According to TM, BaCrS2 [P4/nmm] (-3% biaxial strain in the (001) plane) has a mean atomic volume of 22.4 Å³/atom.
At the HSE06 hybrid DFT level, orthorhombic cadmium metavanadate (CdV2O6) [#38] (on the lattice of ZnV2O6) shows a calculated direct band gap of 3.423 eV.
At the r2SCAN meta-GGA level, TaNiGe [P4/nmm] shows a mass density of 12.25 g/cm^3, a mean NN distance of 2.453 angstrom, an a of 3.610 angstrom, a cell parameter along the c axis of 6.495 angstrom and a shortest interatomic distance involving Ni of 2.356 angstrom.
At the SCAN level, orthorhombic Si2GeO6 [#21] (remark: doubtful: it includes the strain energy of another functional's geometry) shows a ΔEf of -2.62 eV per atom.
According to DFT (PBEsol), rhombohedral In6AlSb7 [#160] (+1.5% uniaxial strain along [1-100], other dimensions held) has a total energy per atom referenced to zero strain of 1.782 meV per atom and a uniaxial tensile stress (negative in compression) of 1.122 GPa.
At the MVS level, tetragonal CrPt3 [#139] (spins ferromagnetic) shows a magnetic moment of 0.85 Bohr magnetons per atom. In experiments on CrPt3 (Pm-3m), the net moment is 0.63 μB/atom (from the magnetisation, on an annealed alloy).
At the SevenNet-l3i5 (machine-learned potential) level, C14 Laves phase TaCo2 (+4.5% uniaxial strain along [11-20], other dimensions held) shows a total energy per atom referenced to zero strain of 24.78 meV per atom and a uniaxial tensile stress (negative in compression) of 13.24 GPa.
According to EAM (force field), trigonal WTaCo8Al2 [#156] (remark: without LO-TO splitting) has a highest Γ-point phonon frequency of 401 cm-1.